Simulation summary

BaAgSb (space group P63/mmc)
functional: mBEEF
mean atomic volume: 32 A^3/atom
measured: volume 30.99 Å³/atom (diffraction)